PET-OMat-S (machine-learned potential) predicts that GaAlAsSb in R3m has a V/N of 27.1 Å^3/atom.

DFT-r2SCAN gives GaAl₂N₃ in Cc a V/N of 10.7 Å^3/atom.

DFT-PBEsol gives LaAlCN₂O₂ in P3m1 a V/N of 13.0 Å^3/atom.

DFT-HSE06 predicts that D019 Mg₃Y has a V/N of 25.2 Å^3/atom.

DFT (LDA) predicts that Pb₃SnO₆ in R3̄ (uniaxially strained by +1% along [112̄0]) has a V/N of 13.9 Å^3/atom.

DFT (LDA) predicts that ZrRuAl₂ in F4̄3m has a V/N of 15.3 Å^3/atom.

SCAN predicts that Y6InBiC2 in Fm-3m has a V/N of 23.5 Å^3/atom.

PET-MAD-S 1.6 (machine-learned potential) gives SrGeSSe in P4/mmm a V/N of 25.8 Å^3/atom.

Experimentally, unstrained MgCu2SiS4 (Pmn21) has a volume of 18.83 Å³/atom (293 K, diffraction). DFT (LDA) predicts that MgCu2SiS4 in Pmn21 (+1% biaxial strain in the (001) plane) has a V/N of 18.2 Å^3/atom.

In the lab, unstrained NbRh (P4/mmm) shows a volume of 15.38 Å³/atom (diffraction). SevenNet-l3i5 (machine-learned potential) gives NbRh in P4/mmm (-0.8% (100) biaxial strain) a V/N of 16.0 Å^3/atom.

SCAN gives MgHfCu₄ in F4̄3m a V/N of 13.8 Å^3/atom.

BEEF-vdW gives CrMoIr8 in P4/m a V/N of 14.5 Å^3/atom.

DFT-PBEsol predicts that LuInGa₂N₄ in P3m1 has a V/N of 13.6 Å^3/atom.

SevenNet-l3i5 (machine-learned potential) gives MgHf₂Au₃ in P4/mmm a V/N of 19.3 Å^3/atom.

GFN1-xTB (tight binding) gives W2NbS3Se3 in Cm a V/N of 17.2 Å^3/atom.

DFT-HSE06 gives HfPdAgSn in F4̄3m a V/N of 18.4 Å^3/atom.